{"formula": "rutile zinc fluoride", "case": "(110) slab, 13.3 Å thick layer", "xc": "WC", "electron affinity [eV]": 5.0}
{"formula": "rhombohedral Al2 Ga2 In1 P5", "sg": "R3m", "xc": "PET-OMat-S+D3(BJ) (machine-learned potential)", "shear modulus (Hill average) [GPa]": 43.24, "Young's modulus (Hill average) [GPa]": 109.8, "elastic constant C11 [GPa]": 143.6, "elastic constant C12 [GPa]": 49.64, "elastic constant C13 [GPa]": 41.25, "elastic constant C33 [GPa]": 161.5}
{"formula": "Ga5As2Sb3", "sg": "Cm", "case": "Te substituting for Sb (site 2 of 3), 1 in 9", "xc": "PBEsol", "lattice constant a [Å]": 7.353, "lattice constant b [Å]": 4.230, "lattice constant c [Å]": 17.30, "mean distance from the doped site to its 4 nearest neighbours [Å]": 2.715, "change in volume per atom [%]": 0.996}
{"formula": "orthorhombic C1 Si5 Sn2", "sg": "Cmm2", "case": "neutral silicon monovacancy (V_{Si}) (site 1 of 3), 32-atom supercell, elemental reference states", "xc": "PET-OMAD-S (machine-learned potential)", "defect formation energy [eV]": 0.9}
{"formula": "monoclinic C1 S1 Zr1", "sg": "C2/m", "case": "(010) slab, 5.4 Å thick layer", "xc": "PET-OMat-S (machine-learned potential)", "surface energy [J/m²]": 1.1}
{"formula": "hexagonal Mo1 S2 Te2 W1", "sg": "P-6m2", "case": "chromium substituting for molybdenum (Cr_{Mo}), biaxially strained by -1.6% in the ordered crystal's own (0001) plane, 1 out of 4", "xc": "PBE+rVV10L+U", "remark": "doubtful: the moment doesn't fit the electron count, so bands are partly filled on this k-mesh", "net spin moment of the cell [μB]": 0.591, "largest spin moment on one atom [μB]": 2.588}
{"formula": "rock-salt scandium nitride", "sg": "Fm-3m", "case": "(001) slab, 15.8 Å thick layer", "xc": "LAK", "computed band gap [eV]": 0.5, "measured": "bulk ScN (Fm-3m): band gap = 0.9 eV"}
{"formula": "orthorhombic Bi2 Li9 Sb1", "sg": "Immm", "xc": "BLYP", "remark": "doubtful", "mean electronic relative permittivity": 11.09, "long-wavelength refractive index (mean over directions)": 3.330}
{"formula": "trigonal B1 In1 P2", "sg": "P3m1", "xc": "PET-OMat-S (machine-learned potential)", "volume [Å³ per atom]": 18}
{"formula": "Hf2GeSi3N8", "sg": "Cm", "xc": "PBE", "remark": "doubtful", "hole mass (harmonic mean over directions) [m_e]": 0.857}
{"formula": "VSnO4", "sg": "Cmmm", "case": "(100) surface, 6.5 Å film", "xc": "PBEsol", "ionization potential [eV]": 6.6}
{"formula": "trigonal C2 Cs2 Pd1", "sg": "P-3m1", "case": "(11-20) slab, 11.5 Å thick layer", "xc": "HSE06@PBE", "electron affinity [eV]": 1.1}
{"formula": "monoclinic Mg1 O3 Sn2", "sg": "P21/m", "case": "(010) slab, 4.0 Å thick layer", "xc": "PBEsol", "remark": "doubtful: it includes the strain energy of another functional's geometry", "surface energy [J/m²]": 0.3}
{"formula": "tetragonal As2 Hf1 Ni4", "sg": "P42/mnm", "xc": "r²SCAN+rVV10", "remark": "doubtful: it includes the strain energy of another functional's geometry", "energy of formation [eV per atom]": -0.5}
{"formula": "LaYSb2", "sg": "R-3m", "case": "(11-20) surface, 4.5 Å film", "xc": "PBEsol", "remark": "doubtful: it includes the strain energy of another functional's geometry", "surface energy [J/m²]": 1.0}
{"formula": "rock-salt CdS", "sg": "Fm-3m", "case": "neutral Cd vacancy, 32-atom cell, Cd-rich", "xc": "BLYP", "remark": "doubtful: it includes the strain energy of another functional's geometry", "defect formation energy [eV]": 2.2}
{"formula": "monoclinic Ga3 In1 N4", "sg": "Cm", "case": "(010) slab, 4.9 Å thick layer", "xc": "HSE06@PBE", "computed band gap [eV]": 2.0, "measured": "Ga3 In1 N4 (alloy, P63mc): band gap = 2.55 eV (film, 105 nm, 295 K, optical transmission)"}
{"formula": "ottemannite tin sesquisulfide", "case": "(010) slab, 7.6 Å thick layer", "xc": "PBE", "ionization potential [eV]": 5.6, "measured": "Sn2S3 (Pnma): ionisation energy = 4.66 eV (single crystal, XPS valence band edge and secondary electron cutoff)"}
{"formula": "1T-hafnium disulfide", "case": "nanosheet, 2 ML", "xc": "LDA", "ionization potential [eV]": 6.5}
{"formula": "CdBe4Au3", "sg": "R3", "case": "Zn substituting for Be (13-fold site), 12.5% Zn", "xc": "r2SCAN", "lattice constant a [Å]": 6.644, "lattice constant c [Å]": 8.649, "mean distance from the doped site to its 13 nearest neighbours [Å]": 2.836, "change in volume per atom [%]": 3.522}
{"formula": "ZrOs", "sg": "Pm-3m", "case": "(110) surface, 13.9 Å film", "xc": "r2SCAN", "work function [eV]": 4.3}
{"formula": "Sr2PbO4-type cadmium stannate", "case": "(010) slab, 10.0 Å thick layer", "xc": "CHGNet 0.3.0+D3(BJ) (machine-learned potential)", "surface energy [J/m²]": 0.9}
{"formula": "monoclinic Al1 As3 Ga2", "sg": "Cm", "xc": "PBE", "computed widest gap near the Fermi level [eV]": 0.669, "computed gap between filled and empty levels [eV]": 0.669}
{"formula": "rhombohedral Cd1 Se2 Zn1", "sg": "R3m", "case": "(11-20) slab, 4.1 Å thick layer", "xc": "PBEsol", "electron affinity [eV]": 3.7}
{"formula": "trigonal Al3 Ga3 P1 Sb5", "sg": "P3m1", "case": "neutral gallium monovacancy (V_{Ga}) (site 2 of 3), cell size N_atoms = 36", "xc": "HSE06", "remark": "doubtful", "net spin moment of the cell [μB]": 0.033, "largest spin moment on one atom [μB]": 0.008}
{"formula": "HgZnSe2", "sg": "R3m", "case": "(11-20) surface, 6.2 Å film", "xc": "LDA", "computed smallest direct gap [eV]": 1.197}
{"formula": "monoclinic Mo1 N1 W1", "sg": "P2/m", "case": "(110) slab, 9.9 Å thick layer", "xc": "PBE", "work function [eV]": 4.1}
{"formula": "monoclinic Ag2 O4 Sn1 Zn1", "sg": "C2/m", "xc": "PBE", "remark": "doubtful: the gap is so narrow that the bands may be inverted", "mean electron mass [electron masses]": 0.28}
{"formula": "trigonal C1 Hf2 N2 Zr1", "sg": "P-3m1", "case": "(10-10) slab, 5.6 Å thick layer", "xc": "optB88-vdW", "work function [eV]": 4.1}
{"formula": "tetragonal Co1 Ni1 Si4", "sg": "P4/mmm", "case": "(101) slab, 12.3 Å thick layer", "xc": "revPBE", "remark": "doubtful: it includes the strain energy of another functional's geometry", "surface energy [J/m²]": 1.2}
{"formula": "monoclinic Ge2 Hf1 N8 Si3", "sg": "C2", "xc": "r2SCAN", "computed widest gap near the Fermi level [eV]": 2.531, "computed gap between filled and empty levels [eV]": 2.531}
{"formula": "4H-silicon carbide", "case": "neutral carbon monovacancy (V_{C}) (site 1 of 2), 32-atom cell, Si-rich growth conditions", "xc": "PBE", "defect formation energy [eV]": 3.6}